Computed values

HgGaCl4 [P-1, #2] by PBEsol+D3(BJ) (remark: doubtful: it includes the strain energy of another functional's geometry) → enthalpy of formation -1.03 eV per atom
Na2ThP2 [P-3m1] by DFT (r2SCAN) (remark: doubtful) → harmonic average of the effective mass of holes over crystal directions 1.165 m₀
Mg4YSc3Ir2 [Amm2, #38], -0.75% (010) biaxial strain by PET-OMAD-S (machine-learned potential) → lowest ω_opt(Γ) (< 0 if imaginary) 97.43 cm-1
Th4N4BrCl3 [I4mm, #107] by DFT (PBEsol) → electron band mass 0.64 m₀
Cs6AgAu3I2 [I4mm, #107] by DSH → calculated band gap 1.67 eV
monoclinic Ga2O3, external pressure of 10 GPa by GFN1-xTB (tight binding) → volume 10.4 Å^3/atom; vs measured: Ga2O3 (C2/m) at ambient pressure: volume = 10.44 Å³/atom (273 K, diffraction)
Ti3Ag5 [Amm2, #38] by optB88-vdW → volume 17.3 Å^3/atom
CrMn2Ru [Fm-3m], on the lattice of CrMn2Ni by DFT (LDA) (remark: doubtful: a control may not isolate what it is meant to, or may not be quite as described) → N(E) within ~0.2 eV of E_F 1.815 states/eV per atom, avg. Fermi velocity v_F 2.989 10⁵ m/s, largest atomic spin magnetic moment 0.000 Bohr magnetons
Ag3SbO4 [P-43n, #218], under uniaxial strain of +2% in the [110] direction by DFT (PBEsol) → lowest ω_opt(Γ) (< 0 if imaginary) 23.93 cm-1
CaMg2CdO4 [Cmmm, #65], +1.5% (001) biaxial strain by DFT (PBEsol) → relative permittivity ε_r (electronic contribution, averaged over directions) 4.136, direction-averaged n(0) 2.034
SrCdSi [I-4m2, #119], using the SrAgSi cell parameters by DFT (PBEsol) → ρλ along the c-axis 40.88 10⁻¹⁶ Ω m²
RbKSe6At2 [R3, #146] by DFT (PBEsol) → enthalpy of formation -0.33 eV per atom